Calculated properties

Heusler TiFe2Sn
functional: PET-OMat-S (machine-learned potential)
remark: without LO-TO splitting
top zone-centre optical mode: 254 1/cm

AgAuI2 (P63/mmc, hexagonal)
functional: r2SCAN
remark: without LO-TO splitting
top zone-centre optical mode: 206 1/cm

K2MnCl4Br2 (I4/mmm), +2.4% biaxial strain in the (001) plane
functional: MACE-MPA-0 (machine-learned potential)
remark: without LO-TO splitting
top zone-centre optical mode: 318 1/cm

BiYO3 (R-3, rhombohedral)
functional: LDA
remark: without LO-TO splitting
top zone-centre optical mode: 548 1/cm

FeV (Pm-3m), -2% biaxial strain in the (001) plane
functional: PBEsol
remark: without LO-TO splitting
top zone-centre optical mode: 219 1/cm

GdSnO (P4/nmm, tetragonal)
functional: r2SCAN
remark: without LO-TO splitting
top zone-centre optical mode: 490 1/cm

Al2TeSSe (Cc, monoclinic)
functional: SevenNet-l3i5 (machine-learned potential)
remark: without LO-TO splitting
top zone-centre optical mode: 440 1/cm

W2TiMoTe8 (P-6m2, hexagonal)
functional: rVV10
remark: without LO-TO splitting
top zone-centre optical mode: 267 1/cm

GaAl5As6 (P-4m2, tetragonal)
functional: PBEsol
remark: without LO-TO splitting
top zone-centre optical mode: 386 1/cm

CrB-type YGe, +1.6% biaxial strain parallel to (001)
functional: HSEsol
remark: without LO-TO splitting
top zone-centre optical mode: 210 1/cm

Ga5SbAs4 (I-4m2, tetragonal)
functional: PBEsol
remark: without LO-TO splitting
top zone-centre optical mode: 266 1/cm

TaRuCo (P63/mmc), at 3 GPa
functional: PBEsol
remark: without LO-TO splitting
top zone-centre optical mode: 275 1/cm

Ca2PtH4 (I4/mmm, tetragonal)
functional: PET-OMat-S (machine-learned potential)
remark: without LO-TO splitting
top zone-centre optical mode: 2010 1/cm

Sr3Sc2O5Se (P4/mmm), on the lattice of Sr3Sc2O5Te
functional: r²SCAN+D3(BJ)-ATM
remark: without LO-TO splitting
top zone-centre optical mode: 729 1/cm

NaLiAu2F8 (C2/m, monoclinic), +3.6% biaxial strain parallel to (001)
functional: PBE0
remark: without LO-TO splitting
top zone-centre optical mode: 610 1/cm

CaZn3SeTeS2 (Pmm2, orthorhombic)
functional: PBEsol
remark: without LO-TO splitting
top zone-centre optical mode: 316 1/cm

Y2ScRh3 (P4/mmm, tetragonal)
functional: PET-OMAD-S (machine-learned potential)
remark: without LO-TO splitting
top zone-centre optical mode: 258 1/cm

LaYGaSn (Amm2, orthorhombic)
functional: MACE-MPA-0 (machine-learned potential)
remark: without LO-TO splitting
top zone-centre optical mode: 153 1/cm

FrAgF5 (C2/m), -1% biaxial strain in the (010) plane
functional: PET-MAD-S 1.6 (machine-learned potential)
remark: without LO-TO splitting
top zone-centre optical mode: 616 1/cm

AuAl3As2Se2 (P-4m2)
functional: SevenNet-0 (machine-learned potential)
remark: without LO-TO splitting
top zone-centre optical mode: 334 1/cm

delafossite copper gallium oxide (R-3m, rhombohedral)
functional: HSE06
remark: without LO-TO splitting
top zone-centre optical mode: 730 1/cm
experiment: highest zone-centre phonon = 729 cm⁻¹ (rhombohedral delafossite, Raman spectroscopy)

Al3PAs2 (I-4m2, tetragonal), +1.6% biaxial strain parallel to (110)
functional: GFN1-xTB (tight binding)
remark: without LO-TO splitting
top zone-centre optical mode: 395 1/cm

YAg2Si2 (I4/mmm)
functional: PET-OMat-S (machine-learned potential)
remark: without LO-TO splitting
top zone-centre optical mode: 462 1/cm

Ba2LuPO6 (Fm-3m), +0.8% biaxial strain in the (001) plane
functional: r2SCAN
remark: without LO-TO splitting
top zone-centre optical mode: 745 1/cm